Task: estimate the DFT-PBE result for the (11-20) surface of Ga2Al3P2As3 in R3m (4.0 Å film) (remark: doubtful: it includes the strain energy of another functional's geometry).
Answer: surface energy 0.6 J/m2

Task: estimate the MACE-MPA-0 (machine-learned potential) result for PdPt2Ni in #47.
Answer: energy of formation 0.0 eV/atom

Task: estimate the r2SCAN+D3(BJ) result for a (100)-oriented film of NaAlSi (thickness ≈ 8 Å, Sn substituted for the outermost Al).
Answer: work function 3.8 eV

Task: estimate the vdW-DF-cx result for a two-dimensional (2D) nanosheet of Ta2PdSe6 in #12 (2L).
Answer: density of states within about 0.2 eV of the Fermi level 0.136 states/eV per atom

Q: What does rev-vdW-DF2 give for a two-dimensional (2D) nanosheet of Hf4S5Se3 in #8 (2L)?
A: The ionization energy is 6.0 eV.

Task: estimate the PET-OMAD-S (machine-learned potential) result for a B-for-C substitution (next to 3 Ti and 3 Zr) in ZrTi2C3 in #164 (sublattice concentration 1/12).
Answer: substitution energy 1.3 eV

Task: estimate the DFT (LDA) result for an As-for-Te substitution in Cd2SeTe in #156 (sublattice concentration 1/9).
Answer: lattice constant a 4.339 Å, lattice constant c 7.188 Å, mean distance from the doped site to its 4 nearest neighbours 2.536 Å and change in volume per atom -1.391 %

Q: What does DFT-PBEsol give for Ni3Al4 in #12?
A: The energy of formation is -0.5 eV/atom.

Task: estimate the PET-OMat-S (machine-learned potential) result for In2PSb in #160.
Answer: shear modulus (Hill average) 20.62 GPa, Young's modulus (Hill average) 53.43 GPa, elastic constant C11 75.37 GPa, elastic constant C12 27.69 GPa, elastic constant C13 24.90 GPa and elastic constant C33 86.52 GPa

Q: What does DFT-PBE give for CoCu2 in #225?
A: The energy of formation is 0.7 eV/atom.

Q: What does DFT-PBE give for fluorite-type PtIn2 (111) (d_slab = 18.7 Å)?
A: The mean distance to the nearest neighbour is 2.792 Å, the distance between the film's outermost nuclei is 16.81 Å and the shortest distance between two atoms is 2.778 Å.

Q: What does r2SCANh give for Ti4Pt4Sn3Pb in #215?
A: The calculated band gap is 1.5 eV.

Task: estimate the DFT-PBEsol result for 4H hexagonal silver (0001) (d_slab = 16.4 Å).
Answer: density of states within about 0.2 eV of the Fermi level 0.291 states/eV per atom

Q: What does DFT-PBE give for the (110) surface of HfZrCrN3 in I4mm (4.5 Å film)?
A: The density of states within about 0.2 eV of the Fermi level is 0.405 states/eV per atom, the spin polarisation near the Fermi level is -9.98 % and the largest spin moment on one atom is 2.410 μB.

Task: estimate the DFT-r2SCAN result for a neutral Cs interstitial in Cs2CoNiCl6 in P-3m1 (30-atom cell, from the pure elements) (remark: doubtful: it includes the strain energy of another functional's geometry).
Answer: defect formation energy 0.0 eV

Q: What does DFT-PBE give for the (001) surface of GaAl2 in C2/m (18.8 Å film)?
A: The mean distance to the nearest neighbour is 2.866 Å, the distance between the film's outermost nuclei is 16.77 Å and the shortest distance between two atoms is 2.839 Å.

Task: estimate the DFT-PBEsol result for the (110) surface of manganese telluride (MnTe) in #225 (d_slab = 3.9 Å) (remark: not the ground state).
Answer: work function 4.3 eV
In experiments on MnTe (P63mc), the work function is 4.2 eV (film, UPS).

Q: What does DFT (LDA) give for Ta2NbC3 in #71 (remark: doubtful: it includes the strain energy of another functional's geometry)?
A: The energy of formation is -0.7 eV/atom.

Task: estimate the DFT-PBEsol result for LaNi2Si2 (100) in #139 (d_slab = 6.1 Å) (remark: doubtful).
Answer: density of states within about 0.2 eV of the Fermi level 0.636 states/eV per atom

Q: What does MACE-MPA-0 (machine-learned potential) give for a neutral Zn vacancy (site 1 of 2) in CdZn2O3 in P63mc (48-atom cell, from the pure elements)?
A: The defect formation energy is 4.5 eV.

Q: What does DFT-r2SCAN give for neutral Cd on the Zn site in CdHg2ZnTe4 in #82 (32-atom host supercell, chemical potentials taken from the elemental phases)?
A: The defect formation energy is 0.0 eV.

Task: estimate the MACE-MPA-0 (machine-learned potential) result for neutral Li in an interstitial position in InGa3Se2S2 in #156 (32-atom host supercell, chemical potentials taken from the elemental phases) (remark: doubtful: it includes the strain energy of another functional's geometry).
Answer: defect formation energy -1.2 eV

Q: What does DFT-PBEsol give for KInTe2 (101) in #140 (d_slab = 5.5 Å)?
A: The ionization energy is 4.5 eV.

Task: estimate the vdW-DF-cx result for neutral Co on the Ni site (site 2 of 2) in CoNi4Si10 in #71 (30-atom host supercell, chemical potentials taken from the elemental phases) (remark: doubtful: it includes the strain energy of another functional's geometry).
Answer: defect formation energy -0.8 eV

Task: estimate the DFT-PBEsol result for neutral Cr on the Mo site in CrMoN2 in #25 (supercell size: 32 atoms).
Answer: density of states within about 0.4 eV of the Fermi level 0.658 states/eV per atom, net spin moment of the cell 0.005 μB and largest spin moment on one atom 0.003 μB

Task: estimate the DFT-r2SCAN result for Sn substituting for P (site 2 of 3) in Nb4AsP3 in Cm (under +1% of biaxial strain in the (001) plane ({101} on the underlying tetragonal axes), 1 in 9).
Answer: density of states within about 0.4 eV of the Fermi level 0.300 states/eV per atom

Q: What does PET-MAD-S 1.6+D3(BJ) (machine-learned potential) give for a two-dimensional (2D) nanosheet of t-barium tetrafluorostannate (1-layer-thick film)?
A: The cleavage energy is 0.3 J/m2.

Q: What does DFT-PBEsol give for a neutral vacant Pt site in L12 Fe3Pt (supercell size: 32 atoms) (remark: doubtful)?
A: The net spin moment of the cell is 67.29 μB.

Q: What does DFT-PBEsol give for Mg2SnSiN4 (100) in #82 (d_slab = 9.4 Å)?
A: The electron affinity is 5.1 eV.

Task: estimate the DFT-PBEsol result for a neutral vacant B site in MgAlB4 in #71 (supercell size: 24 atoms).
Answer: density of states within about 0.4 eV of the Fermi level 0.158 states/eV per atom

Q: What does DFT (LDA) give for the (11-20) surface of InAlN2 in P3m1 (8.3 Å film)?
A: The electron affinity is 4.5 eV.

Task: estimate the HSE06@PBE result for the (001) surface of monoclinic ZrO2 in P21/c (10.4 Å film).
Answer: ionization energy 8.3 eV